Crystal & Space group & Functional & vL [km s⁻¹] & Transverse speed of sound [km s⁻¹] & Debye temperature [K] & experimental value \\
\hline
cubic AlP & - & vdW-DF3-opt2 & 7.96 & 4.49 & 538 & Debye temperature 687 K (300 K) \\
fluorite CdF2 & Fm-3m, #225 & r2SCAN & 4.99 & 2.33 & 326 & longitudinal speed of sound 4.838 km/s (fluorite, 295 K, Hill average of single-crystal constants, ultrasonic pulse), transverse speed of sound 2.26 km/s (fluorite, 295 K, Hill average of single-crystal constants, ultrasonic pulse), Debye temperature 322.7 K (fluorite, 295 K, from elastic constants, Hill average of single-crystal constants, ultrasonic pulse) \\
fluorite-type LuH2 & Fm-3m & PBE & 4.28 & 2.53 & 377 & Debye temperature 361 K \\
zinc-blende ZnTe & - & LAK & 3.86 & 2.16 & 227 & longitudinal speed of sound 3.8 km/s (298 K), Debye temperature 223 K \\
LaTi2Al20 & Fd-3m, #227 & r²SCAN+D4 & 7.56 & 4.61 & 590 & - \\
normal spinel MgAl2O4 & - & r²SCAN+rVV10 & 9.80 & 5.45 & 843 & longitudinal speed of sound 9730 m/s (spinel, polycrystal), transverse speed of sound 5.62 km/s (Voigt-Reuss-Hill average of measured elastic constants), Debye temperature 863 K (spinel, single crystal, 298 K, from elastic constants, Hill average from single-crystal elastic constants, ultrasonic pulse) \\
zinc-blende GaSb & - & optB88-vdW & 3.94 & 2.31 & 244 & longitudinal speed of sound 4.26 km/s (298 K), transverse speed of sound 2.52 km/s, Debye temperature 266 K (zincblende, 300 K) \\
Ba4Cu3Ge20 clathrate & - & PBEsol & 4.11 & 2.15 & 254 & Debye temperature 283 K (clathrate, X-ray powder diffraction) \\
YNiC2 & Amm2, #38 & r²SCAN+rVV10 & 7.27 & 4.25 & 607 & YNiC2 (Cm): Debye temperature 620 K (polycrystal, calorimetric, relaxation calorimetry) \\
cubic BaSnO3 & Pm-3m & SCAN & 6.39 & 3.79 & 517 & longitudinal speed of sound 6.373 km/s (polycrystal, 95% dense, ultrasonic pulse-echo), transverse speed of sound 3814 m/s (cubic, ceramic, about 95% dense, ultrasonic pulse-echo), Debye temperature 522 K (cubic, ceramic, from elastic constants) \\
CdSnP2 chalcopyrite & - & AM05 & 4.64 & 2.53 & 284 & Debye temperature 264 K (chalcopyrite) \\
MnGa4 & Im-3m, #229 & BEEF-vdW & 4.97 & 3.05 & 381 & Debye temperature 389 K (cubic PtHg4 type, calorimetric, relaxation calorimetry) \\
PdGa & P213 & vdW-DF-cx & 4.77 & 2.40 & 327 & - \\
rutile-type MnF2 & - & vdW-DF-cx & 5.63 & 2.62 & 362 & longitudinal speed of sound 5.779 km/s (rutile, 300 K, Hill average of single-crystal constants, pulse ultrasonic), transverse speed of sound 2.802 km/s (rutile, 298 K, isotropic Hill average from single-crystal elastic constants, ultrasonic pulse), Debye temperature 397.5 K (rutile, 298 K, from elastic constants, from Hill average sound velocities at room temperature, ultrasonic pulse) \\
bcc K & - & optB86b-vdW & 2.46 & 1.20 & 91.3 & longitudinal speed of sound 2600 m/s, or 2.6 km/s, transverse speed of sound 1.22 km/s (293 K), Debye temperature 100 K (approximate value) \\
CaMgSi & Pnma, #62 & revPBE & 6.76 & 4.21 & 481 & - \\
Ni3TeO6 & R3 & vdW-DF3-opt2 & 6.59 & 3.40 & 518 & - \\
LuNiSi3 & Cmmm, #65 & r²SCAN+D4 & 6.22 & 3.74 & 492 & - \\
filled skutterudite LaFe4Sb12 & - & optB88-vdW & 4.55 & 2.69 & 311 & longitudinal speed of sound 4.6 km/s (skutterudite, 298 K, 99% dense), transverse speed of sound 2.71 km/s (skutterudite, 298 K, 99% dense), Debye temperature 315 K (skutterudite, 298 K, from elastic constants, 99% dense) \\
B6P & R-3m, #166 & r2SCAN & 13.5 & 8.83 & 1400 & Debye temperature 1160 K (boron carbide type, from elastic constants, sound velocities) \\
CsCl-type CsI & Pm-3m & r²SCAN+D3 & 2.33 & 1.36 & 124 & longitudinal speed of sound 2.225 km/s (CsCl type, 286 K, Hill average of single-crystal elastic constants, ultrasonic pulse), transverse speed of sound 1.276 km/s (CsCl type, 286 K, Hill average of single-crystal elastic constants, ultrasonic pulse), Debye temperature 126.2 K (CsCl structure, 0 K, from elastic constants, low-temperature limit) \\
cubic KTaO3 & - & r2SCAN & 7.46 & 4.40 & 617 & Debye temperature 594 K (cubic perovskite, from elastic constants) \\
Ti2CS & P63/mmc & r²SCAN+D4 & 9.05 & 5.54 & 786 & longitudinal speed of sound 8200 m/s (polycrystal), transverse speed of sound 5248 m/s (polycrystal), Debye temperature 765 K (hexagonal 211 MAX phase, ceramic, calorimetric, specific heat) \\
LaPd2As2 & I4/mmm & r2SCAN & 4.43 & 2.19 & 270 & Debye temperature 261 K (calorimetric, low-temperature specific heat) \\
orthorhombic ZnSb & - & rev-vdW-DF2 & 3.73 & 2.15 & 243 & longitudinal speed of sound 3.912 km/s (300 K, Hill average of the ultrasonic elastic constants of Balazyuk et al.), transverse speed of sound 2.245 km/s (300 K, Hill average of the ultrasonic elastic constants of Balazyuk et al.), Debye temperature 225 K (orthorhombic, 80 K) \\
body-centered cubic Nb & - & MS2 & 4.96 & 1.70 & 210 & longitudinal speed of sound 4.92 km/s (polycrystal, 293 K), transverse speed of sound 2092 m/s (293 K), Debye temperature 275 K (compiled low-temperature limit) \\
BiCuOSe & P4/nmm, #129 & r²SCAN+D3 & 3.96 & 2.03 & 262 & longitudinal speed of sound 3.29 km/s (polycrystal, 295 K, ultrasonic pulse-echo), transverse speed of sound 1.9 km/s (polycrystal, 295 K, ultrasonic pulse-echo), Debye temperature 243 K (polycrystal, from elastic constants, from ultrasonic speeds of sound) \\
antifluorite Mg2Ge & Fm-3m & optB86b-vdW & 5.99 & 3.78 & 445 & Debye temperature 363 K \\
monoclinic GaTe & C2/m & rev-vdW-DF2 & 2.82 & 1.65 & 166 & Debye temperature 158 K (monoclinic) \\
rock-salt NbC & - & r²SCAN+D3 & 8.86 & 5.31 & 780 & Debye temperature 742 K (from elastic constants, per gram-atom of alloy) \\
EuO & Fm-3m, #225 & optB86b-vdW & 4.73 & 2.77 & 363 & Debye temperature 350 K (single crystal, from elastic constants, from ultrasonic elastic constants at 78 K) \\
EuAuSb & P63/mmc, #194 & r²SCAN+rVV10 & 3.21 & 1.78 & 196 & - \\